Calculations on Ag₃P₂O₇ (space group Imma) with HSE06 yield a calculated direct gap E_g^dir of 1.27 eV.

With HSE06, we obtain for Li₂BaMnV₂O₈ (space group P-3) a calculated direct gap E_g^dir of 3.73 eV.

With HSE06, we obtain for Cs2AgCdF6 (space group I4/mmm) a calculated direct gap E_g^dir of 2.57 eV.

Calculations on Bi₃In₅O₁₂ (space group Ia-3d) with r²SCAN yield a calculated direct gap E_g^dir of 2.98 eV and a calculated E_gap with SO coupling of 2.55 eV.

With r2SCAN+rVV10, we obtain for Ca₄AsBr₅ (space group C2/m) a calculated direct gap E_g^dir of 2.19 eV.

Calculations on CsAgScCl₅ (space group C2/c) with r2SCAN+rVV10 yield a calculated direct gap E_g^dir of 2.97 eV.

Calculations on C₁₈H₁₂ClN₅ (space group P-1) with HSE06 yield a calculated direct gap E_g^dir of 4.04 eV and a calculated E_gap with SO coupling of 4.04 eV.

With HSE06, we obtain for MnGaMoO₆ (space group P4₂nm) a calculated direct gap E_g^dir of 1.24 eV.

With HSE06, we obtain for AgMnF₄·4H₂O (space group P2₁/m) a calculated direct gap E_g^dir of 1.79 eV.

With HSE06, we obtain for C₁₄H₁₈N₂S₆ (space group P-1) a calculated direct gap E_g^dir of 1.79 eV and a calculated E_gap with SO coupling of 1.67 eV.

With HSE06, we obtain for LaYCu₂O₂Te₂ (space group P4mm) a calculated direct gap E_g^dir of 2.37 eV, a calculated E_gap with SO coupling of 1.78 eV and a calculated E_g^dir (with SOC) of 2.15 eV.

With HSE06, we obtain for Li₂SrSe₂ (space group P-3m1) a calculated direct gap E_g^dir of 4.07 eV, a calculated E_gap with SO coupling of 3.68 eV and a calculated E_g^dir (with SOC) of 3.93 eV.

With HSE06, we obtain for CsIO3 (space group Pmn21) a calculated direct gap E_g^dir of 4.23 eV, a calculated E_gap with SO coupling of 4.15 eV and a calculated E_g^dir (with SOC) of 4.15 eV. In the lab, CsIO3 (R3m) shows a band gap of 4.2 eV (powder).

Calculations on SrSn₂O₃ (space group Pcca) with HSE06 yield a calculated direct gap E_g^dir of 2.99 eV, a calculated E_gap with SO coupling of 2.76 eV and a calculated E_g^dir (with SOC) of 2.99 eV.

Calculations on Zn₂CrV₃O₈ (space group R-3) with HSE06 yield a calculated direct gap E_g^dir of 2.93 eV.

With HSE06, we obtain for Cs₃Sr₂Br₅Cl₂ (space group I4/mmm) a calculated direct gap E_g^dir of 5.73 eV and a calculated E_gap with SO coupling of 5.45 eV.

With HSE06, we obtain for C₂H₁₆N₄O₁₈P₂U₂ (space group P-1) a calculated direct gap E_g^dir of 4.72 eV, a calculated E_gap with SO coupling of 4.49 eV and a calculated E_g^dir (with SOC) of 4.49 eV.

Calculations on CsSbO₂ (space group C2/c) with HSE06 yield a calculated direct gap E_g^dir of 3.44 eV, a calculated E_gap with SO coupling of 3.41 eV and a calculated E_g^dir (with SOC) of 3.44 eV.

Calculations on Hg₂Sb₃Br (space group C2/c) with HSE06 yield a calculated direct gap E_g^dir of 1.47 eV, a calculated E_gap with SO coupling of 1.22 eV and a calculated E_g^dir (with SOC) of 1.46 eV.

Calculations on SrCaZnGe (space group F-43m) with HSE06 yield a calculated direct gap E_g^dir of 0.29 eV, a calculated E_gap with SO coupling of 0.10 eV and a calculated E_g^dir (with SOC) of 0.25 eV.

With r²SCAN, we obtain for Hg₂MoO₃(SeO₃) (space group Pbcm) a calculated direct gap E_g^dir of 2.45 eV and a calculated E_gap with SO coupling of 2.35 eV.

Calculations on RbLiPa₂S₅ (space group I4/mcm) with r²SCAN yield a calculated direct gap E_g^dir of 0.24 eV and a calculated E_gap with SO coupling of 0.00 eV.

Calculations on K₃Tl₂AgCl₆ (space group C2/m) with HSE06 yield a calculated direct gap E_g^dir of 4.69 eV, a calculated E_gap with SO coupling of 4.49 eV and a calculated E_g^dir (with SOC) of 4.51 eV.

Calculations on FeZrSbO₆ (space group P312) with r2SCAN+U yield a calculated direct gap E_g^dir of 2.58 eV and a calculated E_gap with SO coupling of 2.55 eV.